Simulation summary

When CaPd2P2 (space group I4/mmm) is calculated with r2SCAN, the volume is 16.7 Å³ per atom.

When Lu₅S₂ (space group C2/c) is calculated with r2SCAN, the density is 9.50 g/cm³, the energy above competing phases is 142 meV/atom, the cohesive energy is 4.98 eV/atom and the states at Fermi level is 0.78 per eV per atom.

We ran r2SCAN on V₇TiSr₃₂N₃₂ (space group P1) (remark: the magnetic order is undecided) and found that its largest atomic moment is 0.03 μB and its magnetisation is 0.01 T.

When RuMn₂Ge₅ (space group P4̄n2) is calculated with r2SCAN, the volume is 15.0 Å³ per atom.

When Mg₈Y₃Ca (space group P3m1) is calculated with r2SCAN, the volume is 26.4 Å³ per atom.

We ran r2SCAN on the CuHf₂Ge₄ (1 3 1) surface (space group Cmcm) and found that its work function is 4.38 eV.

We ran r2SCAN on the trigonal lanthanum scandium borate (101̄1) surface and found that its semilocal electron affinity is 1.96 eV and its semilocal ionisation energy is 6.87 eV.

When the IrZr₃N (1 1 0) surface (space group Cmcm) is calculated with r2SCAN, the surface energy is 2.05 J/m².

We ran r2SCAN on the BiY₇Lu₈O₂₄ (101̄1) surface (space group P3̄m1) and found that its surface energy is 1.46 J/m².

We ran B3LYP on Zn16O15Se (space group Cm) and found that its volume is 12.8 Å³ per atom.

When TiY₂N₃ (space group I4/mmm) is calculated with r2SCAN, the volume is 13.0 Å³ per atom.

We ran r2SCAN, against HSE06's band edges on substitutional Mg on the Si site in SiO₂ (silica) (space group Ibam) and found that its defect's donor level, below the conduction-band bottom is 6.77 eV, its defect's acceptor level, above the valence-band top is 2.01 eV and its defect's deepest level, from the nearer band edge is 3.28 eV.

When TiS₅ (space group Cmcm) is calculated with r2SCAN+D4, the density is 2.82 g/cm³, the energy above competing phases is 105 meV/atom and the states at Fermi level is 0.00 per eV per atom.

We ran r2SCAN on an interstitial Al atom in MoN₂ (molybdenum dinitride) (space group P6̄m2) and found that its volume that one added Al atom takes up is 15.8 Å³ and its change of the cell's net moment with one Al atom added is 0.00 μB.

When Sc₁₆NiCa₇Se₃₂ (space group C2/m) is calculated with HSEsol, the volume is 24.3 Å³ per atom.

We ran r2SCAN on the (331) surface of Gd2Al3 (space group Fdd2) (remark: on the second side of (331), next to Gd) and found that its barrier to splitting adsorbed H2O in r2SCAN is 0.12 eV and its transition-state energy for splitting H2O in r2SCAN is -0.814 eV.

We ran r2SCAN on Pd₂V (space group Immm) and found that its magnetic moment is 0.00 μB per atom.

When NbHf₄N₅ (space group I4/m) is calculated with PBEsol, the surface energy of the lowest termination of the easiest face is 1.65 J/m² and the work function of the lowest termination of the easiest face is 2.48 eV.

We ran r2SCAN on Na9ScMo6O24 (space group R-3) and found that its shear modulus is 16 GPa and its Young's modulus is 41 GPa.

When the GaHf₄C₂ (1 3 0) surface (space group Cmcm) is calculated with r2SCAN, the adsorption energy of H by r2SCAN is -1.381 eV.

We ran r2SCAN+rVV10 on orthorhombic bismuth metasilicate (space group Cmc2₁) and found that its flatness of the equilibrium shape is 1.05 and its mean surface energy of the equilibrium shape is 1.01 J/m².

We ran r2SCAN on SnAl₄C₄ (space group P6₃mc) and found that its density is 4.06 g/cm³, its energy above competing phases is 215 meV/atom and its cohesive energy is 5.30 eV/atom.

We ran HSE06 on Rb₃KNb₄P₈O₃₂ (space group P1̄) and found that its computed band gap is 4.44 eV.

When orthorhombic MgGeN2 (space group Pna21) is calculated with HSE06, the computed band gap is 4.11 eV. Experimentally, MgGeN2 (Pna21) has a band gap of 4.28 eV (film, optical transmittance).